{"compound": "rock salt zinc(II) oxide", "method": "PET-OMat-S (machine-learned potential)", "remark": "without LO-TO splitting", "highest zone-center phonon [cm-1]": 211, "experiment": "ZnO (P63mc): highest zone-centre phonon 552 cm⁻¹ (the silent B1 mode, at 10 K, by inelastic neutron scattering, on a single crystal)"}
{"compound": "MgGa2SiO6", "space_group": "R3", "method": "DFT-PBEsol", "volume [Å³/atom]": 9.2}